At the r2SCAN+rVV10 level, monoclinic Be$_{2}$LiF$_{5}$ (space group P2$_{1}$) shows a volume per atom of 10.5 A^3/atom.
According to HSE06, on the structure from r2SCAN+rVV10, rhombohedral NaGeBO$_{4}$ (space group R3c) has a HSE06 electronic dielectric constant of 2.31.
At the DFT (r2SCAN) level, tetragonal Hg$_{2}$AgSbI$_{2}$ (space group I$\bar{4}$2d) shows a magnetic moment per atom of 0.00 μ_B/atom.
According to r2SCAN+rVV10, half-Heusler NiMgSb has a ΔE$_{f}$ of -0.43 eV per atom.
At the DFT (r2SCAN) level, rhombohedral MoTiScN (space group R3m) (remark: the magnetic order is undecided) shows a site magnetic moment (max.) of 0.09 Bohr magnetons, a μ_0M_s of 0.09 T, an unsigned degree of spin polarisation at E$_{F}$ of 11 % and an energetic preference for ferromagnetism over the lowest-lying alternative ordering of 2 meV per magnetic atom.
At the an independent-particle absorption spectrum (r2SCAN+D4, shifted to HSE06's gap) level, monoclinic Si$_{4}$OCl$_{4}$ (space group P2/m) (remark: by direct transitions alone, 0.28 eV above the indirect gap) shows a photon energy at α = 1 × 10⁴ cm⁻¹ of 2.37 eV.
According to DFT (r2SCAN), tetragonal NdNaO$_{2}$ (space group I4$_{1}$/amd) has a volume per atom of 15.4 A^3/atom.
At the r2SCAN+rVV10 level, YGaO (space group P4/nmm) shows a calculated band gap of 0.00 eV.
According to DFT (r2SCAN), tetragonal CuPd$_{2}$Li (space group P4/mmm) has a magnetic moment per atom of 0.00 μ_B/atom.
At the DFT (PBEsol) level, CaCd2 (space group Imma) shows a line resistivity at 8 nm linewidth and 300 K (square cross-section) of 24.7 micro-ohm cm.
According to HSE06 with spin-orbit coupling, tetragonal ordered Sn$_{0.5}$Ge$_{0.5}$Se (space group P4/mmm) has a HSE06+SOC band gap of 0.00 eV, an E$_{inv}$ (HSE06, negative for inverted bands) of -1.19 eV and a topologically nontrivial band gap calculated with HSE06 of 0.00 eV.
At the DFT (r2SCAN) level, orthorhombic FeSb$_{2}$ (space group Pnnm) shows a crystal density of 7.87 g/cc, an energy relative to the most stable decomposition products of 74 meV atom⁻¹, a cohesive energy per atom of 3.18 eV per atom and a D(E$_{F}$) of 0.39 per eV per atom. In experiments on it, the density is 8.16 g/cm³ (loellingite, 298 K).
At the r2SCAN+rVV10 level, trigonal Cd$_{3}$PI$_{3}$ (space group P$\bar{3}$m1) shows a magnetic moment per atom of 0.00 μ_B/atom.
At the DFT (r2SCAN) level, orthorhombic PdNaRbP$_{2}$ (space group Cmcm) shows a volume per atom of 23.9 A^3/atom.
At the PBE, for the best-conducting or the mean polarisation level, ScPtAl (space group Pnma) (wavelength: 633, thickness: 10) shows a first plasmon energy E$_{p}$ (best-conducting or mean polarisation) of 14.73 eV.
At the PBEsol, fully quasi-harmonic level, hexagonal Zn$_{3}$Li (space group P6$_{3}$/mmc) shows an average linear CTE at 300 K from full quasi-harmonic PBEsol calculations of 30.4 ppm/K.
According to r2SCAN+rVV10, triclinic NbSe$_{2}$I$_{2}$ (space group P$\bar{1}$) has a crystal density of 5.53 g/cc, an energy relative to the most stable decomposition products of -27 meV atom⁻¹ and a cohesive energy per atom of 3.69 eV per atom.
At the r2SCAN+rVV10 level, KNa2PO4 (space group P21/m) shows a magnetic moment per atom of 0.00 μ_B/atom.
According to r2SCAN+rVV10, B2 Se4 Zn1 (space group I-4) has a crystal density of 5.18 g/cc, an energy relative to the most stable decomposition products of 33 meV atom⁻¹ and a cohesive energy per atom of 3.93 eV per atom.
At the r2SCAN+rVV10 level, tetragonal AuRb$_{2}$F (space group I4/mcm) shows a magnetic moment per atom of 0.00 μ_B/atom.
According to r2SCAN, from the Fermi surface, Sc8B2C3 (space group R-3m) has a direction-averaged plasma frequency of 2.44 eV.
According to linear response in PBEsol, tetragonal Ti$_{2}$Na$_{2}$As$_{2}$H (space group I4/mmm) has an electron-phonon interaction constant λ of 0.19.
At the r2SCAN+rVV10 level, Cs2HfS3 (space group Cmcm) shows a ΔE$_{f}$ of -1.78 eV per atom.
According to DFT (r2SCAN), orthorhombic BaLiCl$_{3}$ (space group Imma) has a magnetic moment per atom of 0.00 μ_B/atom.
At the DFT (r2SCAN) level, tetragonal InPt$_{5}$P (space group P4/mmm) (wavelength: 633, thickness: 10) shows a C* of 0.00, a flat-surface absorptance averaged over the solar spectrum of 41 %, a daylight transmittance at a film thickness of 10 nm of 16 %, a bandwidth of hyperbolic dispersion of 0.00 eV and a variation of reflectance R with polarisation at 633 nm of 1 points.
According to an independent-particle absorption spectrum (r2SCAN+rVV10, shifted to HSE06's gap), KAlH2F2 (space group P4/mmm) (gap: HSE06, wavelength: 589, thickness: 500) has a calculated absorption onset relative to the band gap of 0.35 eV, a spread in the absorption edge across light polarizations of 1.20 eV, an α(589 nm) of 0.00 per μm, a photovoltaic efficiency limit for an absorber thickness of 500 nm of 0.0 %, a n at 589 nm of 1.53 and a 589 nm birefringence of 0.035.
At the DFT (r2SCAN) level, Ga2 Pb1 S6 Si1 (space group P1) shows an electronic contribution to the dielectric constant of 5.98.
According to r2SCAN+rVV10, silver subfluoride (Ag2F) (space group P-3m1) has a volume per atom of 14.5 A^3/atom. Experiment gives it a volume of 14.56 Å³/atom (diffraction).
According to DFT (r2SCAN), monoclinic VZnRbO$_{4}$ (space group P2$_{1}$/c) has a magnetic moment per atom of 0.00 μ_B/atom.
At the DFT (r2SCAN) level, rhombohedral AgK$_{3}$Cl$_{4}$ (space group R3m) shows a calculated band gap of 3.40 eV.
At the r2SCAN+U level, orthorhombic CrNi$_{2}$LiO$_{4}$ (space group Fmmm) shows a crystal density of 5.60 g/cc and an energy relative to the most stable decomposition products of 15 meV atom⁻¹.
According to r2SCAN+rVV10 with independent particles and HSE06's gap, at long wavelengths, WOSCl (space group C2) (gap: HSE06, wavelength: 589, thickness: 500) has a static refractive index in the independent-particle approximation of 2.56 and an IPA birefringence Δn(0) in the static limit of 0.234.